Computed values

| Crystal | Space group | Case | experiment | Method | Remark | Result |
|---|---|---|---|---|---|---|
| AlVO₄ | P2/c, #13 | P = 3 GPa | - | DFT-HSE06 | - | calculated direct band gap 2.882 eV |
| NbPtGa | F-43m | - | - | vdW-DF-C09 | - | calculated direct band gap 0.455 eV |
| orthorhombic LaScO₃ | Pnma, #62 | +1.2% [010] uniaxial strain | unstrained LaScO3 (Pnma): band gap = 6.0 eV (onset of optical conductivity) | vdW-DF3-opt1 | - | calculated direct band gap 4.017 eV |
| Mg₂CdZnO₄ | Pmmm, #47 | - | - | DFT-HSE06 | - | calculated direct band gap 2.668 eV |
| CdZn4S2Se3 | R3m | - | - | DFT-r2SCAN | - | calculated direct band gap 1.786 eV |
| AtCl₃ | Cmc2₁, #36 | shear strain of +1.8% between the [100] and [001] directions | - | HSE06+D3 | doubtful: it relaxed to a cell whose proportions differ from the given one's by over 8% | calculated direct band gap 2.524 eV; energy relative to the unstrained structure 0.084 meV/atom; τ 0.043 GPa |
| AgAlO₂ | P6₃/mmc, #194 | under biaxial strain of -1.5% in the (11-20) plane | - | M06-2X | - | calculated direct band gap 7.631 eV |
| K₂NaBi | F-43m, #216 | - | - | DFT-HSE06 | - | calculated direct band gap 0.517 eV |
| α-AgGaO₂ | R-3m, #166 | -2% [0001] uniaxial strain | unstrained AgGaO2 (Pna21): band gap = 2.19 eV (powder) | DFT-HSE06 | - | calculated direct band gap 3.703 eV |
| InAl5N4As2 | R3 | - | - | GW (G0W0@r²SCAN) | - | calculated direct band gap 2.691 eV |
| CdZn₅SSe₅ | Pm, #6 | with the lattice vectors of MgZn₅SSe₅ | - | DFT (LDA) | - | calculated direct band gap 0.992 eV |
| RbK2ReO4 | I-4 | at 15 GPa | - | DFT-HSE06 | - | calculated direct band gap 3.741 eV |
| NaHS | I4/m, #87 | - | - | GW (G0W0@r²SCAN) | - | calculated direct band gap 5.063 eV |
| Pb₅Hg₂S₆Se | Imm2, #44 | - | - | DFT-HSE06 | - | calculated direct band gap 1.471 eV |
| LuNbO₄ | C2/m, #12 | - | - | r²SCAN+rVV10 | - | calculated direct band gap 4.028 eV |
| Zr2S3Te | Pm | - | - | HSE06+D3(BJ) | - | calculated direct band gap 0.495 eV |
| AgZn₂GaSe₄ | I-42m, #121 | -1.2% [110] uniaxial strain | - | DFT-HSE06 | - | calculated direct band gap 1.812 eV; energy relative to the unstrained structure 0.739 meV/atom; tension-positive uniaxial stress -0.818 GPa |
| NaCa2TaO5 | Immm | - | - | DFT-HSE06 | - | calculated direct band gap 4.904 eV; directionally averaged hole effective mass (harmonic mean) 1.898 mₑ; Hill-averaged shear modulus GH 49.58 GPa; E_Hill 130.6 GPa; VRH Poisson's ratio 0.317; longitudinal acoustic velocity (polycrystalline average) 6.222 km/s |
| InGaAl₂N₄ | I-42m, #121 | - | - | evGW0@r²SCAN | - | calculated direct band gap 3.376 eV |
| BaMgO₂ | P4/nmm, #129 | P = 16 GPa | - | DFT-r2SCAN | - | calculated direct band gap 3.446 eV |
| In₃AlP₂As₂ | C2, #5 | - | - | HSEsol+SOC | - | calculated direct band gap 1.456 eV |
| ordered Mg₀.₄Cd₀.₆Se | R-3m, #166 | shear strain of +5.4% between the [1-100] and [11-20] directions | - | DD-r²SCANH | - | calculated direct band gap 1.734 eV |
| Li₃VSe₄ | P-43m, #215 | - | - | DFT-r2SCAN | - | calculated direct band gap 1.985 eV |
| LuAgSSe | R-3m, #166 | under biaxial strain of -3% in the (11-20) plane | - | DFT-HSE06 | - | calculated direct band gap 2.356 eV |
| LiGaSe₂ | P-4m2, #115 | - | LiGaSe2 (Pna21): band gap = 3.57 eV | GW (G0W0@HSE06) | - | calculated direct band gap 3.142 eV |
| KRb₃Pd₂H₄ | Amm2, #38 | -0.8% [010] uniaxial strain | - | DFT-HSE06 | - | calculated direct band gap 1.905 eV; energy relative to the unstrained structure 0.145 meV/atom; tension-positive uniaxial stress -0.245 GPa |
| Ba₂Sb₂O₅ | P2₁/c, #14 | - | - | DFT-HSE06 | - | calculated direct band gap 2.821 eV |
| Sb2Ge2O7 | C2/m | at 12 GPa | - | DFT-HSE06 | - | calculated direct band gap 2.614 eV |
| In₂NP | Pmc2₁, #26 | - | - | HISS | - | calculated direct band gap 0.647 eV |
| Sr4Po3S | Pm-3m | - | - | DFT-HSE06 | - | calculated direct band gap 2.446 eV |
| CdTa₂O₆ | Imm2, #44 | with the lattice vectors of ZnTa₂O₆ | - | DFT-HSE06 | - | calculated direct band gap 4.542 eV |
| In₃AlP₂Sb₂ | Cmm2, #35 | with the lattice vectors of In₃AlP₂As₂ | - | DFT-r2SCAN | - | calculated direct band gap 0.824 eV |